| formula | symmetry | system | lab value | functional | result |
|---|---|---|---|---|---|
| trigonal InGa₃Se₂S₂ | No. 156 | - | - | optB86b-vdW | electron effective mass m* 0.13 m_e |
| AgP₂BiSe₆ | - | two-dimensional structure, +3% biaxial strain in its plane | - | HSE06@PBE | calculated minimum vertical band gap 2.348 eV |
| trigonal B₃PSb₂ | No. 156 | +2% biaxial strain in the (0001) plane, other dimensions held | - | DFT-PBEsol | mh* (harmonic average over directions) 0.224 m_e; strain energy Es 11.44 meV/atom; half-trace of the in-plane stress tensor (compression negative) 5.615 GPa |
| cubic dysprosium nickel antimonide (DyNiSb) | No. 216 | - | band gap 0.13 eV (quoted experiment) | HSE03 | calculated band gap 0.00 eV |